Q: What does GGA-PBEsol give for Co3PtNi2Cu2Al8 [I4mm]?
A: The average volume per atom is 12.2 Å^3/atom.

Q: What does GGA-PBEsol give for tetragonal GaSn$_2$As [I$\bar{4}$2d, no. 122]?
A: The average volume per atom is 28.9 Å^3/atom.

Task: estimate the GGA-PBEsol result for monoclinic Mg$_4$Hg$_6$Te$_3$S$_5$Se$_2$ [C2, no. 5].
Answer: average volume per atom 27.7 Å^3/atom

Task: estimate the GGA-PBEsol result for rhombohedral Sc$_2$S$_3$ [R$\bar{3}$c, no. 167].
Answer: average volume per atom 20.6 Å^3/atom

Task: estimate the r²SCAN result for monoclinic NaRuO$_3$ [C2/m, no. 12].
Answer: average volume per atom 11.8 Å^3/atom

Task: estimate the SOGGA result for orthorhombic W$_3$SiO$_8$ [Immm, no. 71].
Answer: average volume per atom 10.1 Å^3/atom

Q: What does LDA give for tetragonal YNbO$_4$?
A: The average volume per atom is 11.8 Å^3/atom.
Experimentally, YNbO4 (C2/c) has a volume of 12.22 Å³/atom (diffraction).

Q: What does HSE give for orthorhombic Zr$_4$RuRh$_3$ [Amm2, no. 38]?
A: The average volume per atom is 17.7 Å^3/atom.

Q: What does MACE-MPA-0 (machine-learned potential) give for Ir2CuAl4 [R-3m]?
A: The average volume per atom is 14.9 Å^3/atom.

Task: estimate the r²SCAN result for orthorhombic Nb$_3$MoRu [Cmcm, no. 63].
Answer: average volume per atom 16.6 Å^3/atom

Task: estimate the GGA-PBEsol result for tetragonal Ba$_3$In$_2$O$_6$ [I4/mmm, no. 139].
Answer: average volume per atom 17.1 Å^3/atom
When it is measured, the volume is 17.29 Å³/atom (diffraction).

Q: What does mBEEF give for monoclinic IrPdSi$_2$ [P2$_1$/m, no. 11]?
A: The average volume per atom is 14.2 Å^3/atom.